Calculated properties

With r2SCAN, we obtain for tetragonal KCu2Ni2S3 in P4mm, no. 99 a formation energy of -0.52 eV per atom.

Calculations on tetragonal V5Rh3(101) in P-4m2, no. 115 with r2SCAN yield a surface formation energy of 2.78 J/m2.

Calculations on trigonal Sb14B19N19Te14S7 in P3, no. 143 with r2SCAN+rVV10 yield a formation energy of -0.81 eV per atom.

With r2SCAN, we obtain for Nb5Fe3 in P4/mmm (remark: the magnetic order is undecided) a maximum on-site magnetic moment of 2.11 μ_B, a saturation magnetic polarisation Js of 0.33 T, a Fermi-level spin polarization magnitude of 47 % and an energy of the lowest non-ferromagnetic order relative to the ferromagnetic state of 1 meV per magnetic atom.

Calculations on Zn2V3O8 in P63mc with HSE06 (remark: the magnetic order is undecided) yield a total magnetic moment per atom of 0.23 Bohr magnetons per atom.

As measured, ScS (Fm-3m) has a formation enthalpy of -413 kJ/mol (powder, 298 K, mass-loss Knudsen effusion). Calculations on rock-salt ScS in Fm-3m with r2SCAN yield a formation energy of -2.11 eV per atom.

Calculations on MnIr4Ga in P-3m1 with r2SCAN yield a ρ_calc of 17.64 g cm⁻³, a formation energy ΔEcp relative to the most competing phases of 132 meV atom⁻¹, an energy of cohesion of 5.97 eV per atom and an electronic DOS g(EF) of 0.70 per eV per atom.

Calculations on trigonal Cr5Te6(11-21) in P-31m, no. 162 with r2SCAN yield a surface formation energy of 0.43 J/m2.

With r2SCAN+rVV10, we obtain for triclinic VBSeS3 in P-1, no. 2 a ρ_calc of 3.32 g cm⁻³, a formation energy ΔEcp relative to the most competing phases of 129 meV atom⁻¹ and an energy of cohesion of 4.45 eV per atom.

With G₀W₀@r2SCAN, before the exciton, we obtain for Li3PO4 in Pnma a calculated G₀W₀ quasiparticle gap (excitonic effects neglected) of 9.78 eV.

With r2SCAN+rVV10, we obtain for trigonal CuAgBi in P3, no. 143 a formation energy of 0.07 eV per atom.

With PBEsol, we obtain for MgTi2VN4 in I-4m2 a total magnetic moment per atom of 0.00 Bohr magnetons per atom.